DFT results

| Formula | Space group | Case | experiment | Method | Result |
|---|---|---|---|---|---|
| K$_4$P$_2$O$_7$ | R3m | - | - | r2SCAN | theoretical least direct gap 4.41 eV |
| Y$_4$As$_2$Te$_3$ | R$\bar{3}$m | - | - | HSE06 | theoretical least direct gap 1.23 eV |
| CsPbBr$_3$ | Pmmn | - | CsPbBr3 (orthorhombic, Pnma): density 4.87 g/cm³ (300 K) | HSEsol | theoretical least direct gap 4.18 eV; density 5.20 g/cm³; energy above competing phases 16 meV/atom |
| Na$_4$SiS$_4$ | P$\bar{4}$2$_1$c | - | - | r²SCANh | theoretical least direct gap 4.05 eV; density 2.08 g/cm³; energy above competing phases 9 meV/atom |
| rock-salt AgBr | Fm$\bar{3}$m | - | AgBr (phase not stated): smallest direct gap 4.44 eV (4.2 K, exciton peak plus binding energy, optical absorption) | HSEsol | theoretical least direct gap 3.76 eV |
| KGe$_2$I$_5$ | I4/mcm | - | - | HSE06 | theoretical least direct gap 1.92 eV |
| FeCrS$_3$ | R3c | - | - | r2SCAN | theoretical least direct gap 0.66 eV |
| AgNbI6 | C2221 | - | - | HSE06 | theoretical least direct gap 1.09 eV |
| SrHgCl4 | I41/a | - | - | HSE06 | theoretical least direct gap 4.16 eV |
| AlThSbO6 | P312 | - | - | HSE06 | theoretical least direct gap 5.93 eV |
| La$_2$Si$_2$O$_7$ | C2/m | - | - | HSE06 | theoretical least direct gap 6.31 eV |
| SrHg$_2$F$_6$ | Immm | - | - | HSE06 | theoretical least direct gap 3.96 eV |
| ordered SiSe$_{0.5}$S$_{1.5}$ | P2$_1$ | - | - | r²SCANh | theoretical least direct gap 4.17 eV; density 2.51 g/cm³; energy above competing phases 5 meV/atom |
| Cs$_2$CuSb | P4$_2$/m | - | - | HSE06 | theoretical least direct gap 1.82 eV |
| BiAuOBr$_2$ | Cmme | - | - | r²SCAN+rVV10 | theoretical least direct gap 0.74 eV |
| K$_2$NiO$_2$ | Immm | - | - | PBE | theoretical least direct gap 0.92 eV |
| Ti2FeNiSb2 | R3m | no spin | - | PBE | theoretical least direct gap 1.01 eV |
| La$_4$Cu$_2$O$_4$Se$_3$ | R$\bar{3}$m | - | - | HSE06 | theoretical least direct gap 2.28 eV |
| ZnWTeO$_6$ | P2$_1$2$_1$2 | - | - | HSE06 | theoretical least direct gap 4.79 eV |
| MgFe(CN)4 | Cmmm | no spin | - | r2SCAN | theoretical least direct gap 0.62 eV |
| Li$_5$P$_3$O$_4$N$_4$ | P1 | - | - | HSE06 | theoretical least direct gap 7.56 eV |
| CaZn$_2$N$_2$ | P$\bar{3}$m1 | - | band gap 1.9 eV (crystalline CaZn2N2, powder, 300 K, optical absorption) | HSE06 | theoretical least direct gap 1.89 eV |
| Li$_3$YP$_2$ | P$\bar{3}$m1 | - | - | r2SCAN | theoretical least direct gap 1.52 eV |
| CaGeO$_3$ | R$\bar{3}$ | - | - | HSE06 | theoretical least direct gap 6.15 eV |
| BaLaAgSe$_3$ | Cmcm | - | - | HSE06 | theoretical least direct gap 2.55 eV |
| CsThBrCl$_3$F | Pnma | - | - | r²SCAN+rVV10 | theoretical least direct gap 4.93 eV |
| Sr2CoO3Br | P21/m | - | - | r²SCAN+U+rVV10 | theoretical least direct gap 1.62 eV |
| KMnCrF$_6$ | F$\bar{4}$3m | - | - | r2SCAN | theoretical least direct gap 2.68 eV |
| hexagonal Rb2ThF6 | P-62m | - | - | r²SCAN0 | theoretical least direct gap 10.08 eV; density 5.56 g/cm³; energy above competing phases -27 meV/atom |
| NaAu3Tl2As2 | R3m | - | - | HSE06 | theoretical least direct gap 0.48 eV |
| La$_2$OSe$_2$ | P2$_1$/c | - | - | HSE06 | theoretical least direct gap 3.01 eV; density 6.10 g/cm³; energy above competing phases -1 meV/atom |
| MgSnF$_6$ | Fm$\bar{3}$m | - | - | LDA | theoretical least direct gap 5.15 eV |